With LAK, we obtain for a (110) film of InN (about 11 Å thick) an ionization energy of 5.47 eV. With GGA-PBEsol, we obtain for the (11-20) surface of w-BN [P63mc] (5.1 Å film) an ionization energy of 6.62 eV. Calculations on the (10-11) surface plane of BaCd<sub>2</sub>P<sub>2</sub> [P-3m1, #164] (3.4 Å film) with PBE0@PBE yield an ionization energy of 4.58 eV. Calculations on the (010) surface plane of MgCd<sub>2</sub>S<sub>3</sub> [Imm2, #44] (18.4 Å film) with GGA-PBE yield an ionization energy of 6.32 eV. Calculations on the (110) surface plane of zinc-blende CuBr (15.8 Å film) with PW91 (remark: doubtful: the cells may differ in a second way, such as a distortion that only some of them made, so their differences needn't come from the stated change) yield an ionization energy of 5.27 eV. With TPSS, we obtain for the (001) surface plane of NaSbO<sub>2</sub> [C2/c, #15] (6.6 Å film) an ionization energy of 4.73 eV. With GGA-PBE, we obtain for the (11-20) surface plane of KCaCO<sub>3</sub>F [P-6m2, #187] (12.9 Å film) an ionization energy of 5.72 eV. With GGA-PBEsol, we obtain for the (11-20) surface of Mg2ZnS3 [P-3m1] (9.1 Å film) an ionization energy of 5.02 eV. With r²SCAN, we obtain for the (0001) surface plane of 4H diamond (C) [P6<sub>3</sub>/mmc, #194] (8.3 Å film, hydrogen-capped) an ionization energy of 3.57 eV. With HSE06@PBE, we obtain for a sheet of HfSn<sub>2</sub>S<sub>5</sub>Se [Cm, #8] (1 layer) (remark: doubtful) an ionization energy of 6.85 eV. With r2SCAN+D3(BJ), we obtain for a sheet of WMo<sub>3</sub>SSe<sub>7</sub> [Cm, #8] (1 layer) (remark: doubtful) an ionization energy of 5.62 eV. With PBE+D3(BJ), we obtain for a sheet of Ga8Se5S3 [Cm] (2 layers) (remark: doubtful) an ionization energy of 5.68 eV. With GGA-PBE, we obtain for a neutral Se vacancy in a sheet of MnP2GeSe6 (30-atom cell) (remark: doubtful) an ionization energy of 5.02 eV. With DFT-LDA, we obtain for the (001) surface plane of bridgmanite (MgSiO<sub>3</sub>) (7.1 Å film) an ionization energy of 6.98 eV. With r2SCAN+rVV10, we obtain for a sheet of 3R-MoS<sub>2</sub> [R3m, #160] (1 layer) an ionization energy of 6.14 eV. Experiment gives MoS2 (2H monolayer, P63/mmc) an ionisation energy of 6.02 eV (monolayer, UPS). With HSE06@PBE, we obtain for the (110) surface plane of NbN [I4<sub>1</sub>md, #109] (7.1 Å film) an ionization energy of 2.75 eV.